First-principles data

TiNiGe (F-43m, #216), fixed TiNiSb cell / WC / magnetic moment 0.00 Bohr magnetons per atom
WC-type MoP, at 16 GPa / LDA / V/N 13.2 A^3/atom [lab value: MoP (P-6m2) at ambient pressure: volume 14.35 Å³/atom (diffraction)]
SrGaSiH (P3m1, #156) / PBEsol on HSE06 bands + spin-orbit coupling / basal-plane hole mobility at 300 K 272.2 cm²/Vs / μh (∥ c, 300 K) 202.5 cm²/Vs / mean μp within the strained plane at T = 300 K 272.2 cm²/Vs / μh (300 K, perpendicular to the strained plane) 202.5 cm²/Vs
TaNbGe (P3m1, #156) / PBEsol / E_f 0.01 eV/atom
BaAlGeH (P3m1), +0.8% uniaxial strain along [0001] / PBEsol / elastic stiffness c33 62.84 GPa / elastic stiffness c44 42.19 GPa / elastic strain energy 0.190 meV per atom / σ_uniaxial (tensile > 0) 0.460 GPa / polycrystalline Poisson's ratio ν (Hill average) 0.189 / longitudinal acoustic velocity (polycrystalline average) 4.651 km/s
B1 CsBr / PBE+SOC (remark: doubtful) / direction-averaged hole mass mh (harmonic mean) 1.363 m_0
CuAl4 (I4/m, #87) / LDA / V/N 14.5 A^3/atom
CdZnS2 (P-4m2, #115) / BLYP / V/N 24.5 A^3/atom